r²SCAN predicts that Mg3Hg3S4Se2 (P3m1) (remark: without LO-TO splitting) has a top optical phonon of 378 cm-1.
GGA-PBEsol gives In₃Al₂N₄As (R3m, rhombohedral) (remark: without LO-TO splitting) a top optical phonon of 711 cm-1.
PET-MAD-S 1.6 (machine-learned potential) predicts that Ag3Cu (I4/mmm) (remark: without LO-TO splitting) has a top optical phonon of 179 cm-1.
r²SCAN+D3(BJ) predicts that Sn₂NbS₃Se₃ (P3m1, trigonal) (under an applied pressure of 2 GPa) (remark: without LO-TO splitting) has a top optical phonon of 364 cm-1.
GGA-PBEsol predicts that hexagonal Pd₂Ge (remark: without LO-TO splitting) has a top optical phonon of 245 cm-1.
GGA-PBEsol predicts that TaGe (I41md) (remark: without LO-TO splitting) has a top optical phonon of 262 cm-1.
GGA-PBEsol predicts that strontium copper oxide (Sr₂CuO₃) (Immm, orthorhombic) ((001)-plane biaxial strain: +2.4%) (remark: without LO-TO splitting) has a top optical phonon of 512 cm-1.
GGA-PBEsol predicts that 2H delafossite AgAlO₂ (uniaxially strained by +2.25% along [1-100]) (remark: without LO-TO splitting) has a top optical phonon of 773 cm-1. Measurements on unstrained AgAlO2 (3-layer polytype, R-3m) find a highest zone-centre phonon of 711 cm⁻¹ (powder, Raman).